rhombohedral LiPd4AuAl2 (#166) was studied in DFT (PBEsol), where its density of states within about 0.2 eV of the Fermi level equals 0.376 states/eV per atom.
Within PET-MAD-S 1.6 (machine-learned potential), cubic Al3Te4 (#227) is found to have a bulk modulus of 53 GPa.
Within DFT (PBEsol), orthorhombic Ca3NAs (+0.5% biaxial strain in the (010) plane) is found to have a lattice constant a of 6.679 Å, a lattice constant b of 9.418 Å, a lattice constant c of 6.679 Å, a density of 3.307 g/cm³, a mean distance to the nearest neighbour of 2.512 Å and a shortest distance from Ca to its first shell of neighbours of 2.369 Å. Measurements on Ca3NAs (Pnma) find a = 6.72, b = 9.534, c = 6.725 Å (powder diffraction, on the paper's own axes).
Within DFT (r2SCAN), triclinic AgAuMn2F6 (#2) is found to have a net moment of 0.00 μB per atom.
hcp elemental silver was studied in DFT (r2SCAN), where its volume equals 17.3 Å³ per atom. Measurements on it find a volume of 17.81 Å³/atom (diffraction).
cubic Ta3Sn (#223) was studied in DFT (PBEsol), where its density of states within about 0.2 eV of the Fermi level equals 1.165 states/eV per atom.
Within DFT (PBEsol), MgGeN2 (P3m1) (remark: doubtful: the gap is so narrow that the bands may be inverted) is found to have a hole mass (harmonic mean over directions) of 0.387 m_e.
Within WC, tetragonal magnesium ferrite (#141) (-1.6% uniaxial strain along [100]) is found to have a largest spin moment on one atom of 3.846 μB. When MgFe2O4 (spinel, Fd-3m) is measured, the ordered moment is 3.89 μB (for Fe, Fe3+ on tetrahedral A site, 14 mol% Mg on A sites, neutron diffraction).
chalcopyrite copper gallium selenide (#122) (-1.6% biaxial strain in the (001) plane) was studied in DFT (PBEsol), where its volume equals 21.2 Å³ per atom. Measurements on unstrained CuGaSe2 (I-42d) find a volume of 21.76 Å³/atom (293 K, diffraction).
cubic perovskite cesium cadmium fluoride (#221) (+3.6% uniaxial strain along [001], other dimensions held) was studied in DFT (PBE), where its energy relative to the unstrained cell equals 6.104 meV/atom and its uniaxial stress, positive in tension equals 2.611 GPa.
VRh3 (Pm-3m) was studied in PW91, where its volume equals 13.8 Å³ per atom. As measured, VRh3 (Pm-3m) has a volume of 13.66 Å³/atom (diffraction).
Within DFT (PBE), SiGe5P8 (Pm) is found to have a volume of 23.3 Å³ per atom.
Within PBE+D3(BJ), monoclinic GaAl2B3N6 (#8) (+1.5% uniaxial strain along [010], other dimensions held) is found to have an energy relative to the unstrained cell of 3.712 meV/atom and a uniaxial stress, positive in tension of 9.043 GPa.
Within PET-MAD-S 1.6 (machine-learned potential), orthorhombic NbMoTi2Si4 (#25) (remark: doubtful: it relaxed to a cell whose proportions differ from the given one's by over 8%) is found to have a volume of 14.9 Å³ per atom.
Within rev-vdW-DF2, trigonal GeSi3C3Sn (#156) (+1% biaxial strain in the (0001) plane) is found to have a volume of 14.5 Å³ per atom.
CrSe2 (P-3m1) (+0.75% biaxial strain in the (0001) plane) was studied in DFT (r2SCAN), where its density of states within about 0.2 eV of the Fermi level equals 0.483 states/eV per atom, its mean Fermi velocity equals 4.795 10⁵ m/s, its spin polarisation near the Fermi level equals 51.83 % and its largest spin moment on one atom equals 2.855 μB.
Within DFT (PBE), rhombohedral Cd2TiGeO6 (#146) (+1% biaxial strain in the (0001) plane) is found to have an energy relative to the unstrained cell of 2.304 meV/atom and a mean in-plane stress, positive in tension of 3.211 GPa.
A sheet of ZrAsBr (+4% biaxial strain in its plane) was studied in PET-MAD-S 1.6 (machine-learned potential) (remark: without LO-TO splitting), where its top optical phonon equals 233 cm⁻¹.
SnP3 (R-3m) (+4.5% uniaxial strain along [0001]) was studied in DFT (PBEsol) (remark: without LO-TO splitting), where its top optical phonon equals 392 cm⁻¹.
Within DFT (PBE), orthorhombic tungstic oxide (#63) is found to have a lattice constant a of 5.520 Å, a lattice constant b of 5.554 Å, a lattice constant c of 7.492 Å, a density of 6.703 g/cm³, a mean distance to the nearest neighbour of 1.811 Å and a longest distance from O to its first shell of neighbours of 1.905 Å. Experiment gives WO3 (P21/c) a density of 7.16 g/cm³ (specific gravity).
Within DFT (PBE), orthorhombic ZrTi7N4 (#38) (-1% uniaxial strain along [001]) is found to have a lattice constant a of 6.158 Å, a lattice constant b of 7.025 Å, a lattice constant c of 7.109 Å, a density of 5.209 g/cm³, a mean distance to the nearest neighbour of 2.074 Å and a shortest distance from Ti to its first shell of neighbours of 2.029 Å.
monoclinic Pb2ZrHfSe6 (#8) was studied in r2SCANh, where its calculated smallest direct gap equals 2.214 eV.
Within DFT (PBEsol), monoclinic Pb6SSe2Te3 (#12) (+2.4% biaxial strain in the (001) plane) (remark: doubtful: the gap is so narrow that the bands may be inverted) is found to have a mean electron mass of 0.12 electron masses.
orthorhombic HfV3O8 (#47) (+4.5% biaxial strain in the (001) plane) was studied in DFT (PBEsol) (remark: doubtful), where its density of states within about 0.4 eV of the Fermi level equals 0.585 states/eV per atom, its spin polarisation near the Fermi level equals 98.29 % and its energy relative to the unstrained cell equals 66.45 meV/atom.